Ag4Al4S5O3 (P1); DFT (PBEsol); average electron effective mass 0.26 m0
MgHg2Te3 (Imm2), at 6 GPa; evGW0@r2SCAN; computed minimum direct energy gap 1.568 eV
PbMgNa$_{2}$Se$_{4}$ (I$\bar{4}$), pressure: 1 GPa; HSE06 hybrid DFT; lattice parameter along the a axis 6.877 angstrom; cell length c 9.838 angstrom; ρ$_{calc}$ 4.236 g/cc; average nearest-neighbor distance 2.639 angstrom; Pb-site bond length averaged over the 4 nearest neighbours 2.609 angstrom
Al$_{2}$InNP$_{2}$ (Imm2); EV93; ε$_{∞}$ (isotropic average) 7.746; long-wavelength index of refraction (isotropic average) 2.783
CoZr$_{2}$ (I4/mcm); DFT-LDA; density of electronic states g(E) within roughly 0.2 eV on either side of the Fermi level 1.165 states/eV per atom
ZnMg$_{3}$Ge$_{2}$O$_{8}$ (P$\bar{3}$m1); DFT (PBEsol); lowest q = 0 optical phonon frequency ν$_{opt}$ (minus sign if imaginary) 111.2 1/cm; ε$_{∞}$ (isotropic average) 3.493; average κ$_{L}$ at 300 K 3.573 W m⁻¹ K⁻¹; κ$_{ph}$(300 K) perpendicular to the c axis 2.785 W m⁻¹ K⁻¹; c-axis phonon thermal conductivity κ$_{ph}$ at T = 300 K 5.148 W m⁻¹ K⁻¹; orientation-averaged phonon thermal conductivity at 300 K for isotopically pure material 3.639 W m⁻¹ K⁻¹
ordered Mg$_{0.75}$Cd$_{0.25}$Te (P$\bar{4}$3m), pressure: 1 GPa; DFT (PBEsol); computed energy gap 1.9 eV [observed: Mg0.75Cd0.25Te (alloy, F-43m): band gap 2.8 eV (film)]
η-Sn$_{4}$Au (Ccce); HSE06 hybrid DFT; atomic volume 25 Å^3/atom [observed: Sn4Au (Aea2): volume 24.84 Å³/atom (diffraction)]
Ga$_{5}$InP$_{3}$As$_{3}$ (P3m1); MACE-MPA-0 (machine-learned potential); elastic stiffness c44 30.45 GPa; Poisson's ratio (Hill) 0.283; empirically estimated Vickers hardness 5.249 GPa; polycrystalline longitudinal sound velocity 4.962 km/s; transverse elastic wave velocity in the polycrystal 2.730 km/s; Debye characteristic temperature from elastic data 317.8 K
RhPTe (P2$_{1}$3); r2SCAN meta-GGA (remark: without LO-TO splitting); highest optical phonon frequency at Γ 368 1/cm
AlB2-type calcium disilicide; r2SCAN+SOC; density of electronic states g(E) within roughly 0.4 eV on either side of the Fermi level 0.468 states/eV per atom
SnLa$_{2}$BaO$_{6}$ (R3); r2SCAN+rVV10; computed minimum direct energy gap 4.085 eV
L21 SnPd$_{2}$Y, pressure: 10 GPa; DFT (PBEsol); electron-phonon resistivity at 300 K 64 μΩ·cm [observed: SnPd2Y (Fm-3m) at ambient pressure: resistivity 70.45 μΩ cm (polycrystal, 300 K, ac van der Pauw four-probe)]
ZnCuRhY (F$\bar{4}$3m), lattice fixed to that of YRhPdZn; optB88-vdW; density of electronic states g(E) within roughly 0.2 eV on either side of the Fermi level 0.577 states/eV per atom; average electron speed at the Fermi level 5.632 10⁵ m/s
Cd$_{4}$MgSeTe$_{4}$ (Imm2); AM05; computed energy gap 1.0 eV
CuAg$_{2}$Mg (I4/mmm), (110) in-plane biaxial strain of -1.2%; r2SCAN meta-GGA; perpendicular strain ε$_{⊥}$ along the (110) normal 1.267 %
NiRaBr$_{6}$ (R$\bar{3}$m); DFT (PBEsol) (remark: without LO-TO splitting); highest optical phonon frequency at Γ 257 1/cm
Sn$_{2}$Ge$_{2}$RuP$_{4}$ (P1); SG4; formation energy -0.2 eV atom⁻¹
PdCl$_{3}$F (Cm); r2SCAN meta-GGA; ρ$_{calc}$ 3.788 g/cc; average nearest-neighbor distance 2.171 angstrom; lattice parameter along the a axis 9.856 angstrom; b-axis lattice constant 7.825 angstrom; cell length c 7.188 angstrom; lattice angle β of the conventional cell 132.9 degrees
SiC$_{3}$O$_{8}$ (C2); DFT (PBEsol); reciprocal of the direction-averaged inverse hole effective mass 1.784 m0; polycrystalline shear modulus in the Voigt-Reuss-Hill approximation 89.83 GPa; VRH Young's modulus 201.5 GPa; highest Γ-point phonon frequency of the simulation cell 1229 1/cm; excess enthalpy over a mechanical mixture of P41212 SiO$_{2}$ and P41212 CO$_{2}$ 31.46 meV atom⁻¹; Poisson's ratio (Hill) 0.122
CdZn4S4Se (R3m); DFT (PBEsol) (remark: doubtful); ε$_{s}$ 10
Al$_{3}$Cu$_{3}$NbTa (P4mm), +3% biaxial (001) strain at constant perpendicular cell length; HSE06 hybrid DFT; computed energy gap 0.0 eV
ordered PbSe$_{0.75}$Te$_{0.25}$ (Cmmm); HSE06 hybrid DFT; computed minimum direct energy gap 0.659 eV
cesium dichloroiodide (P6$_{3}$/mmc); DFT-LDA; computed minimum direct energy gap 2.259 eV